First-principles data

According to DFT-PBEsol, trigonal CrCo3Sb4 in No. 164 (moments aligned in the same direction) has a volume of 17 Å³/atom.
In the lab, ZrO2 (P21/c) shows a volume of 11.74 Å³/atom (diffraction). At the vdW-DF2 level, monoclinic zirconia in No. 14 shows a volume of 13 Å³/atom.
At the DFT-PBEsol level, monoclinic In6PBi2Sb3 in No. 8 (+2% uniaxial deformation along [001]) shows a volume of 34 Å³/atom.
At the DFT-PBEsol level, CoPt7 in I4/mmm shows a volume of 15 Å³/atom.